DFT results

According to DFT (PBEsol), O3-NaVO2 (remark: not the ground state; doubtful: the average over energy may be far from the value at the Fermi level itself, and can even change the other way) has a spin polarization near the Fermi level of 93.40 %.

At the PET-OMat-S (machine-learned potential) level, IrPdNi2Si4 (#6) shows a formation energy of -0.53 eV atom⁻¹.

According to DFT-LDA, K3W4S12 (Im-3m) (at 8 GPa) has a near-Fermi-level density of states (DOS, window half-width ≈ 0.4 eV) of 0.420 states/eV per atom.

At the PET-OMat-S (machine-learned potential) level, HgMg3S2Se2 (#35) shows a Hill shear modulus of 16.13 GPa, a polycrystalline Young's modulus (Hill) of 43.52 GPa, an isotropic Poisson ratio (VRH) of 0.349, a polycrystalline longitudinal elastic wave velocity vl of 4.182 km/s, a transverse acoustic velocity vT in polycrystalline form of 2.014 km/s and a Debye temperature ΘD from the average sound velocity of 227.9 K.

According to PET-OMat-S (machine-learned potential), TlGa2Sb3 (I-4m2) has an incompressibility of 38 GPa.

At the r²SCAN+rVV10 level, ordered PtS0.5Se1.5 (#2) (remark: doubtful: it includes the strain energy of another functional's geometry) shows a formation energy of -0.44 eV atom⁻¹.

According to PBE+D4, Ga2AlAs3 (#44) (ε_[010] = +2%, uniaxial) has a V/N of 23.0 Å³/atom.

At the DFT (PBEsol) level, ordered Hf0.25Ti0.75Si (#6) (-3% (001) biaxial strain) shows a computed bandgap energy of 0.00 eV.

As measured, HfB2 (P6/mmm) has a volume of 9.90 Å³/atom (diffraction). According to r2SCAN meta-GGA, AlB2-type HfB2 (P6/mmm) has a V/N of 9.9 Å³/atom.

At the DFT (PBEsol) level, Pb2NiWO6 (#225) (ε_[001] = +2%, uniaxial) shows a V/N of 12.4 Å³/atom.

At the PET-OMat-S (machine-learned potential) level, Co3NiSi4 (#146) shows a formation energy of -0.57 eV atom⁻¹.

As measured, unstrained Ba3SrNb2O9 (P63/mmc) has a volume of 16.33 Å³/atom (diffraction). According to DFT (PBE), Ba3SrNb2O9 (#194) (-0.75% (0001) biaxial strain) has a V/N of 16.9 Å³/atom.

According to DFT (PBEsol), IrCo3Si8 (#166) (at 7.5 GPa) has a near-Fermi-level density of states (DOS, window half-width ≈ 0.4 eV) of 0.322 states/eV per atom.

According to DFT (PBE), Pb3SnS2Se2 (#47) (remark: without LO-TO splitting) has an ω_max(Γ) of 188 cm-1.

According to DFT (PBEsol), LiLaCdAs2 (Pmmm) has a formation energy of -0.77 eV atom⁻¹.

Measurements on Na3PS4 (P-421c) find a volume of 21.44 Å³/atom (300 K, diffraction). According to DFT (PBE), Na3PS4 (#121) has a V/N of 26.4 Å³/atom.